Calculated properties

TaWS2Te2 in Cm was studied in r²SCAN+D3(BJ), where its average volume per atom equals 22.0 Å³/atom. Within Tersoff (force field), ordered Ge0.625Si0.375 in R3m (+1.5% biaxial strain in the (0001) plane) is found to have an average volume per atom of 22.1 Å³/atom. Within MACE-MPA-0 (machine-learned potential), Ru4GeSi3 in R3 (+0.75% uniaxial strain along [0001]) is found to have an average volume per atom of 13.6 Å³/atom. Within r²SCAN, SbNb2AsO10 in Pm (+3.6% biaxial strain in the (001) plane) is found to have an average volume per atom of 13.7 Å³/atom. tetragonal CsPbI3 (-2% biaxial strain in the (001) plane) was studied in GGA-PBE, where its average volume per atom equals 49.3 Å³/atom. Experiment gives unstrained CsPbI3 (Pnma) a volume of 47.46 Å³/atom (295 K, diffraction). Within PET-MAD-S 1.6 (machine-learned potential), In2GaAs3 in Imm2 is found to have an average volume per atom of 26.5 Å³/atom. Within WC, ordered Si0.25Ge0.75 in P-4m2 is found to have an average volume per atom of 22.2 Å³/atom. Within rVV10, SnF2Br2 in Cmmm (-1.2% biaxial strain in the (010) plane) is found to have an average volume per atom of 27.6 Å³/atom. Cu2Al2Se3Te in C2 was studied in GGA-PBE, where its average volume per atom equals 23.7 Å³/atom. Within r²SCAN, MgGa2N2F2 in F-43m is found to have an average volume per atom of 12.0 Å³/atom. ordered SnZr0.5Ti0.5O3 in I4mm was studied in SevenNet-0 (machine-learned potential), where its average volume per atom equals 14.4 Å³/atom. In3P2As in P3m1 was studied in GFN1-xTB (tight binding), where its average volume per atom equals 27.1 Å³/atom. Mg2Dy3Mn13 in C2/m was studied in GGA-PBE, where its average volume per atom equals 15.4 Å³/atom. NiAl7 in Cmmm (-1% uniaxial strain along [100]) was studied in EAM (force field), where its average volume per atom equals 15.2 Å³/atom. ordered Ga0.8Al0.2P in I-4m2 was studied in GGA-PBE, where its average volume per atom equals 20.9 Å³/atom. Pd2GeIn in C222 (at 5 GPa) was studied in r²SCAN, where its average volume per atom equals 16.7 Å³/atom. Within GGA-PBEsol, ordered Sr0.5Ca0.5ZrO3 in Imm2 is found to have an average volume per atom of 13.3 Å³/atom. Within PET-MAD-S 1.6+D3(BJ) (machine-learned potential), Rb2PdC2 in P-3m1 (-0.75% biaxial strain in the (0001) plane) is found to have an average volume per atom of 25.2 Å³/atom. Measurements on unstrained Rb2PdC2 (P-3m1) find a volume of 26.30 Å³/atom (diffraction). NbW2MoSe8 in Pmm2 was studied in r²SCAN+rVV10, where its average volume per atom equals 21.1 Å³/atom. Within MACE-MPA-0 (machine-learned potential), Na2Si2O5 in Ccc2 (+1% biaxial strain in the (001) plane) is found to have an average volume per atom of 14.4 Å³/atom. As measured, unstrained Na2Si2O5 (P21/c) has a volume of 13.09 Å³/atom (diffraction). ordered Zr0.5Hf0.5O2 in P-4m2 was studied in DFT-LDA, where its average volume per atom equals 10.7 Å³/atom. EuMg2Sb2 in P-3m1 (at 6 GPa) was studied in GGA-PBE, where its average volume per atom equals 26.3 Å³/atom. In experiments on EuMg2Sb2 (P-3m1) at ambient pressure, the volume is 29.49 Å³/atom (diffraction). Ag6AsPO8 in P23 was studied in GGA-PBEsol, where its average volume per atom equals 13.7 Å³/atom. Pb2HfSnO6 in I4mm (at 6 GPa) was studied in GGA-PBEsol, where its average volume per atom equals 13.4 Å³/atom. Within r²SCAN, AuCuSn2 in R3 (+1% biaxial strain in the (0001) plane) is found to have an average volume per atom of 21.2 Å³/atom. Within DFT-LDA, Mn2S3 in R-3c (remark: not the ground state) is found to have an average volume per atom of 14.0 Å³/atom. Within GGA-PBE, W2CrS6O3 in Cmmm is found to have an average volume per atom of 23.9 Å³/atom. Mn2NAs in P-6m2 was studied in DFT-LDA, where its average volume per atom equals 10.1 Å³/atom. Within optB88-vdW, safflorite (CoAs2) in Pnnm is found to have an average volume per atom of 16.1 Å³/atom. Measurements on CoAs2 (P21/c) find a volume of 15.42 Å³/atom (diffraction). InGa2Sb3 in Imm2 was studied in PET-MAD-S 1.6 (machine-learned potential), where its average volume per atom equals 30.8 Å³/atom. L10 NiFe (+1% uniaxial strain along [001]) was studied in revPBE, where its average volume per atom equals 11.7 Å³/atom. Experimentally, unstrained NiFe (P4/mmm) has a volume of 11.49 Å³/atom (diffraction). BaCoSb in Pnma was studied in GGA-PBE, where its average volume per atom equals 30.7 Å³/atom.